Calculated properties

rev-vdW-DF2 predicts that Mg₂Zn₂S₃Te (space group Cm, No. 8) has a theoretical E_gap of 1.08 eV.

DFT (LDA) gives Heusler MgNi₂Sb a theoretical E_gap of 0.00 eV.

hybrid DFT (HSE06) predicts that the (112̄0) surface plane of Mg₂PdAl (space group P6₃/mmc, No. 194) (t_film = 10.9 Å) has a theoretical E_gap of 0.00 eV.

HSEsol gives the (010) surface of Y2CrMnO6 (space group P21/c) (8.5 Å film) (remark: not the ground state) a theoretical E_gap of 2.61 eV.

hybrid DFT (HSE06) gives LiFeSn₂O₆ (space group C2/c, No. 15) (remark: not the ground state) a theoretical E_gap of 3.40 eV.

BEEF-vdW gives K₄In₄AsP₃ (space group P1, No. 1) a theoretical E_gap of 0.59 eV.

r²SCAN+SOC predicts that the (110) surface plane of AuZn₂Ga (space group P4/mmm, No. 123) (t_film = 12.3 Å) has a theoretical E_gap of 0.00 eV.

PBEsol+DMFT predicts that the (100) surface plane of ZrNbSb (space group Pnma, No. 62) (t_film = 11.0 Å) has a theoretical E_gap of 0.00 eV.

optB88-vdW gives Ca₂AuGe₂ (space group C2/m, No. 12) a theoretical E_gap of 0.00 eV.

HISS predicts that the (110) surface plane of zircon-type YbVO₄ (t_film = 4.9 Å) has a theoretical E_gap of 5.08 eV. Experimentally, YbVO4 (I41/amd) has an optical gap of 3.79 eV (at an unstated temperature, by optical absorption, on a single crystal).

HSE12s predicts that the (101) surface plane of Ta₃B₂ (space group P4/mbm, No. 127) (t_film = 8.7 Å) has a theoretical E_gap of 0.00 eV.

DFT (r2SCAN) predicts that LaYBiTe (space group R3m) has a theoretical E_gap of 0.00 eV.

hybrid DFT (HSE06) predicts that the (001) surface of Pt8PdAl2 (space group C2/m) (5.9 Å film) has a theoretical E_gap of 0.00 eV.

hybrid DFT (HSE06) predicts that the (110) surface plane of Mo₂RhNi (space group Pmmm, No. 47) (t_film = 4.4 Å) has a theoretical E_gap of 0.00 eV.

DFT-PBEsol predicts that the (110) surface plane of VWGeSi₃ (space group P4mm, No. 99) (t_film = 6.8 Å) has a theoretical E_gap of 0.00 eV.

hybrid DFT (HSE06) predicts that ScInGaAlO₆ (space group R3, No. 146) has a theoretical E_gap of 4.49 eV.

HISS predicts that the (001) surface plane of Sc₂ZnN (space group Cmcm, No. 63) (t_film = 8.8 Å) has a theoretical E_gap of 0.00 eV.

DFT-PBEsol gives the (112̄0) surface plane of CaHgBr₂ (space group R3̄m, No. 166) (t_film = 4.1 Å) a theoretical E_gap of 3.02 eV.

MS1 gives AgCrTe₂ (space group R3̄m, No. 166) (remark: doubtful: the gap is so narrow that the bands may be crossed or inverted) a theoretical E_gap of 0.10 eV.

hybrid DFT (HSE06) predicts that the (010) surface plane of BaCaO₂ (space group Pnma, No. 62) (t_film = 5.5 Å) has a theoretical E_gap of 2.44 eV.

HISS predicts that the (100) surface plane of NbWMo₂ (space group Immm, No. 71) (t_film = 6.3 Å) has a theoretical E_gap of 0.00 eV.

HISS predicts that the (100) surface plane of Ga₄GeSb₂Te (space group I4̄2m, No. 121) (t_film = 9.0 Å) has a theoretical E_gap of 0.58 eV.

DFT (LDA) predicts that Y₆PbGeC₂ (space group Fm3̄m, No. 225) has a theoretical E_gap of 0.00 eV.

sX-LDA gives PbHg₃Se₄ (space group Pmn2₁, No. 31) a theoretical E_gap of 1.23 eV.